[PET-OMat-S+D3(BJ) (machine-learned potential)] CdS (space group R3m), -1.5% uniaxial strain along [1-100]: volume = 25 Å³ per atom; vs lab value: unstrained CdS (F-43m): volume 24.81 Å³/atom (diffraction)
[hybrid DFT (HSE06)] wurtzite-stannite MgCu2SiSe4, [010] axis strained uniaxially by -1%: volume = 22 Å³ per atom; vs lab value: unstrained MgCu2SiSe4 (Pmn21): volume 21.98 Å³/atom (293 K, diffraction)
[EAM (force field)] Zr4FeNi (space group I422) (remark: doubtful: it relaxed to a cell whose proportions differ from the given one's by over 8%): volume = 18 Å³ per atom
[DFT (PBEsol)] Co2AlSn2 (space group P-3m1), +2% biaxial strain in the (10-10) plane: volume = 16 Å³ per atom
[rVV10] As5P3 (space group P1), P1 ordered phase, 58% dissimilar pairs: volume = 23 Å³ per atom
[r2SCAN+SOC] CaAg6Ge2 (space group P4/mmm): volume = 19 Å³ per atom
[DFT (LDA)] cubic perovskite barium metatitanate, pressure: 8 GPa: volume = 12 Å³ per atom; vs lab value: BaTiO3 (Pm-3m) at ambient pressure: volume 13.14 Å³/atom (298 K, diffraction)
[SevenNet-0 (machine-learned potential)] AuAgF6 (space group P312): volume = 15 Å³ per atom
[DFT (PBEsol)] PbZnTe2 (space group P3m1): volume = 35 Å³ per atom
[DFT (r2SCAN)] NaRhS2 (space group R3m): volume = 18 Å³ per atom
[hybrid DFT (HSE06)] calcium pyrotantalate (space group Fd-3m), ε_biax = -1% in the (001) plane: volume = 13 Å³ per atom; vs lab value: unstrained Ca2Ta2O7 (Fd-3m): volume 12.67 Å³/atom (diffraction)
[DFT (PBEsol)] V2Cr2Al5 (space group Immm), ε_biax = -1% in the (001) plane: volume = 14 Å³ per atom
[DFT (r2SCAN)] ZrCo2Ge3 (space group I4/mmm), ε_biax = -1% in the (001) plane: volume = 15 Å³ per atom
[PET-OMat-S+D3(BJ) (machine-learned potential)] niobium(V) iodide (space group P-1), pressure: 4 GPa: volume = 31 Å³ per atom; vs lab value: NbI5 (P-1) at ambient pressure: volume 37.95 Å³/atom (diffraction)
[rVV10] Hf3Ta2Se9Te (space group P3m1): volume = 25 Å³ per atom
[DFT (PBEsol)] Hf3Si2 (space group P4/mbm): volume = 18 Å³ per atom
[DFT (PBEsol)] YIn3AlN5 (space group Imm2): volume = 15 Å³ per atom
[DFT (r2SCAN)] PuPt2Si2 (space group P4/nmm), +1.5% biaxial strain in the (001) plane (remark: not the ground state): volume = 18 Å³ per atom
[vdW-DF2] Mo3VS8 (space group Pmm2): volume = 20 Å³ per atom
[MACE-MPA-0 (machine-learned potential)] Ba2PtCuSb2 (space group P-6m2), ε_biax = +3% in the (0001) plane: volume = 31 Å³ per atom
[DFT (LDA)] PdAl2 (space group Fm-3m), at 16 GPa: volume = 15 Å³ per atom
[DFT (PBEsol)] Ti5Ta (space group P-62m), [0001] axis strained uniaxially by -1.2%: volume = 17 Å³ per atom
[PET-OMat-S (machine-learned potential)] Fe3Rh2PtNi2 (space group Cm): volume = 13 Å³ per atom
[CHGNet 0.3.0 (machine-learned potential)] LaTaSbO6 (space group P312): volume = 15 Å³ per atom